Ti₆O [P3̄1m, no. 162] by SevenNet-l3i5 (machine-learned potential) => enthalpy of formation -0.85 eV/atom
Sc4NS3 [Cmmm] by PET-MAD-S 1.6 (machine-learned potential) => Hill-averaged shear modulus G_H 74.51 GPa, VRH-averaged elastic modulus E 182.2 GPa, Poisson's ratio (Hill) 0.223, polycrystalline longitudinal elastic wave velocity v_l 7.460 km/s, polycrystalline transverse sound velocity 4.455 km/s, Debye temperature from elastic constants 582.1 K
NaScTe₂ [P3̄m1, no. 164] by DFT-PBEsol => harmonic mean of the directional hole effective masses 0.250 mₑ, Hill-averaged shear modulus G_H 21.22 GPa, VRH-averaged elastic modulus E 53.06 GPa, elastic stiffness coefficient c11 68.87 GPa, elastic stiffness coefficient c12 24.74 GPa
Cr₃Si [Fm3̄m, no. 225] by DFT-PBEsol => atomic volume 11.2 Å3/atom; vs measured: Cr3Si (Pm-3n): volume = 11.81 Å³/atom (diffraction)
Au₂CrO₂ [P3̄m1, no. 164], +1% biaxial strain in the (0001) plane by r2SCAN+SOC => maximum spin magnetic moment on a single atom 2.728 μ_B, magnitude of the largest atomic orbital magnetic moment 0.025 μ_B
KI₂ [C2/m, no. 12] by DFT (r2SCAN) => lowest optical-branch frequency at the BZ center (negative for an imaginary mode) 14.10 cm⁻¹, average electronic part of the relative permittivity 3.841, static refractive index n(0) averaged over directions 1.960
FrK3Cl4 [Cmmm] by hybrid DFT (HSE06) => lowest optical-branch frequency at the BZ center (negative for an imaginary mode) 41.98 cm⁻¹
Y2CuZnBi2O2 [P-4m2] by DFT (LDA) => calculated band-gap energy 0.00 eV
SrGa2Po4 [I422] by LAK (remark: doubtful: it includes the strain energy of another functional's geometry) => enthalpy of formation -0.57 eV/atom
Rb₂Au₂HfS₄ [C222, no. 21] by hybrid DFT (HSE06) => calculated minimum vertical band gap 2.274 eV
Co2ZnPb [Immm] by hybrid DFT (HSE06) (remark: doubtful: this method may have relaxed the cell to another structure than the given one) => electronic DOS in a window of about ±0.4 eV centered on the Fermi energy 0.278 states/eV per atom, electron spin polarization in an energy window around E_F -8.64 %, maximum spin magnetic moment on a single atom 1.996 μ_B
Ga₃Al₃P₂As₄ [P3m1, no. 156] by hybrid DFT (HSE06) (remark: doubtful: it includes the strain energy of another functional's geometry) => enthalpy of formation -0.56 eV/atom
ScZn₂SbO₆ [R3, no. 146] by r2SCAN+D3(BJ)-ATM => static dielectric constant ε_0 18.0
TiSn₂O₆ [P3̄1m, no. 162] by TM => atomic volume 11.4 Å3/atom
CrSi₂ [Fddd, no. 70] by rev-vdW-DF2 => enthalpy of formation -0.29 eV/atom; vs measured: CrSi2 (hexagonal, P6222): formation enthalpy = -100.5 kJ/mol (298 K)
Zn₄SeTe₃ [P4̄m2, no. 115] by DFT (r2SCAN) => density 5.551 g/cm^3, mean nearest-neighbour distance 2.585 angstrom, unit cell dimension a 4.254 angstrom, unit-cell edge length c 11.96 angstrom, ⟨d_NN⟩ (Zn site, 4-fold coordination) 2.601 angstrom